GFN1-xTB (tight binding) run on SnGe (#186), biaxially strained by -1.2% in the (11-20) plane (remark: without LO-TO splitting) finished: highest-frequency Γ mode without LO–TO splitting = 240 cm-1
r2SCAN+rVV10 run on HfSiS (P4/nmm), on the lattice of HfSiSe (remark: without LO-TO splitting) finished: highest-frequency Γ mode without LO–TO splitting = 315 cm-1
GFN1-xTB (tight binding) run on In6BAs7 (R3m) (remark: without LO-TO splitting) finished: highest-frequency Γ mode without LO–TO splitting = 574 cm-1
MACE-MPA-0 (machine-learned potential) run on zinc-blende GaAs (F-43m), +1.5% biaxial strain in the (110) plane (remark: without LO-TO splitting) finished: highest-frequency Γ mode without LO–TO splitting = 242 cm-1; vs experimental value: unstrained GaAs (F-43m): highest zone-centre phonon = 269 cm⁻¹ (far-infrared ellipsometry)
PET-OMat-S (machine-learned potential) run on PbSi2CGe2 (Imm2) (remark: doubtful: it relaxed to a cell whose proportions differ from the given one's by over 8%; without LO-TO splitting) finished: highest-frequency Γ mode without LO–TO splitting = 880 cm-1
GFN1-xTB (tight binding) run on In2Ga3P5 (#160) (remark: without LO-TO splitting) finished: highest-frequency Γ mode without LO–TO splitting = 378 cm-1
MACE-MPA-0 (machine-learned potential) run on hcp titanium (remark: without LO-TO splitting) finished: highest-frequency Γ mode without LO–TO splitting = 115 cm-1
DFT (PBE) run on hexagonal close-packed aluminium (remark: without LO-TO splitting) finished: highest-frequency Γ mode without LO–TO splitting = 310 cm-1
DFT (PBEsol) run on BaS (P63/mmc), +2.4% uniaxial strain along [1-100] (remark: without LO-TO splitting) finished: highest-frequency Γ mode without LO–TO splitting = 227 cm-1; vs experimental value: unstrained BaS (Fm-3m): highest zone-centre phonon = 150 cm⁻¹ (infrared reflection TO mode)
DFT (PBE) run on CoAl3 (#123) (remark: without LO-TO splitting) finished: highest-frequency Γ mode without LO–TO splitting = 308 cm-1
DFT (PBEsol) run on InScN2 (P-4m2) (remark: without LO-TO splitting) finished: highest-frequency Γ mode without LO–TO splitting = 589 cm-1
DFT (PBE) run on Ca2ZnN2 (#139), +2.4% [110] uniaxial strain (remark: without LO-TO splitting) finished: highest-frequency Γ mode without LO–TO splitting = 661 cm-1
DFT (PBEsol) run on zirconium oxide (#29), -1.5% (001) biaxial strain, out-of-plane dimension fixed (remark: without LO-TO splitting) finished: highest-frequency Γ mode without LO–TO splitting = 739 cm-1; vs experimental value: unstrained ZrO2 (monoclinic, P21/c): highest zone-centre phonon = 753 cm⁻¹ (powder, Raman spectroscopy)
DFT (PBE) run on Pb2SeTe (P3m1), on the lattice of Hg2SeTe (remark: without LO-TO splitting) finished: highest-frequency Γ mode without LO–TO splitting = 129 cm-1
MACE-MPA-0 (machine-learned potential) run on RhCu2Al3 (#42) (remark: without LO-TO splitting) finished: highest-frequency Γ mode without LO–TO splitting = 369 cm-1
PET-MAD-S 1.6 (machine-learned potential) run on Rb2CaH4 (#139), biaxially strained by -2% in the (110) plane (remark: without LO-TO splitting) finished: highest-frequency Γ mode without LO–TO splitting = 1202 cm-1
DFT (PBEsol) run on hexaboron monoxide (#166), +1.6% [1-100] uniaxial strain (remark: without LO-TO splitting) finished: highest-frequency Γ mode without LO–TO splitting = 1139 cm-1
PET-MAD-S 1.6 (machine-learned potential) run on cubic double perovskite caesium silver indium bromide (remark: without LO-TO splitting) finished: highest-frequency Γ mode without LO–TO splitting = 170 cm-1
SevenNet-0 (machine-learned potential) run on TiNb2TaO8 (#6) (remark: without LO-TO splitting) finished: highest-frequency Γ mode without LO–TO splitting = 574 cm-1
MACE-MPA-0 (machine-learned potential) run on Fe3Co6GeSi2 (P-3m1) (remark: without LO-TO splitting) finished: highest-frequency Γ mode without LO–TO splitting = 296 cm-1
SevenNet-l3i5 (machine-learned potential) run on Zr2GeO6 (#71) (remark: without LO-TO splitting) finished: highest-frequency Γ mode without LO–TO splitting = 643 cm-1
DFT (PBE) run on GeSi2 (#164) (remark: without LO-TO splitting) finished: highest-frequency Γ mode without LO–TO splitting = 481 cm-1
PET-OMAD-S (machine-learned potential) run on hexagonal CsMgCl3 (P63/mmc), -4.5% biaxial strain in the (0001) plane (remark: without LO-TO splitting) finished: highest-frequency Γ mode without LO–TO splitting = 386 cm-1
SevenNet-l3i5 (machine-learned potential) run on Hg2Zn4Se3Te3 (P3m1), +6.75% shear strain between [11-20] and [0001] (remark: without LO-TO splitting) finished: highest-frequency Γ mode without LO–TO splitting = 191 cm-1
PET-OMat-S (machine-learned potential) run on AsInS2Te (Imm2) (remark: without LO-TO splitting) finished: highest-frequency Γ mode without LO–TO splitting = 318 cm-1
PET-OMat-S (machine-learned potential) run on Cr2WMoN4 (#8) (remark: without LO-TO splitting) finished: highest-frequency Γ mode without LO–TO splitting = 654 cm-1
DFT (PBEsol) run on AgAu2Pt (#216) (remark: without LO-TO splitting) finished: highest-frequency Γ mode without LO–TO splitting = 164 cm-1
DFT (PBEsol) run on ferroelectric CDP, biaxially strained by -2.4% in the (001) plane (remark: without LO-TO splitting) finished: highest-frequency Γ mode without LO–TO splitting = 2142 cm-1; vs experimental value: unstrained CsH2PO4 (P21): highest zone-centre phonon = 2680 cm⁻¹ (80 K, Raman)
PET-OMAD-S (machine-learned potential) run on Zr3CN2 (P-3m1) (remark: without LO-TO splitting) finished: highest-frequency Γ mode without LO–TO splitting = 594 cm-1
PET-OMat-S (machine-learned potential) run on InGaPAs (R3m), +0.5% biaxial strain in the (0001) plane (remark: without LO-TO splitting) finished: highest-frequency Γ mode without LO–TO splitting = 302 cm-1
r2SCAN meta-GGA run on Ge3Si (#12) (remark: without LO-TO splitting) finished: highest-frequency Γ mode without LO–TO splitting = 469 cm-1
GFN1-xTB (tight binding) run on rutile TiO2 (P42/mnm), -1.5% biaxial strain in the (100) plane (remark: without LO-TO splitting) finished: highest-frequency Γ mode without LO–TO splitting = 677 cm-1; vs experimental value: unstrained TiO2 (rutile, P42/mnm): highest zone-centre phonon = 826 cm⁻¹ (B2g, highest Raman-active mode)